DFT results

SG4 gives cubic lithium vanadium ruthenium silicide LiVRuSi in No. 216 a bulk modulus of 194 GPa.

PET-OMat-S (machine-learned potential) predicts that hexagonal hafnium palladium germanide HfPd6Ge6 in No. 191 has a volume of 16.8 Å³/atom.

rev-vdW-DF2 gives triclinic CF5NS2 in No. 2 a volume of 15.1 Å³/atom. Measurements on it find a volume of 15.72 Å³/atom (diffraction).

r²SCAN predicts that trigonal lithium iridium sulfide LiIrS2 in No. 164 (remark: doubtful) has a mean electron effective mass of 0.58 m_e.

MACE-MPA-0 (machine-learned potential) gives Sn2Cr3Se8 in C2/m (remark: without LO-TO splitting) a highest zone-center phonon frequency of 229 cm-1.

GGA-PBEsol predicts that simple cubic Bi in No. 221 has a density of states within about 0.2 eV of the Fermi level of 0.537 states/eV per atom and a mean Fermi velocity of 17.16 10⁵ m/s.

HSE gives trigonal LaMnSbO6 in No. 149 (at 3 GPa) a computed band gap of 4.18 eV.

r²SCAN predicts that tetragonal manganese silver tin telluride Mn2AgSnTe4 in No. 121 (at the lattice parameters of Mn2AgSnSe4) has a mean distance to the nearest neighbour of 2.567 Å and a mean distance from the Te site to its 4 nearest neighbours of 2.606 Å.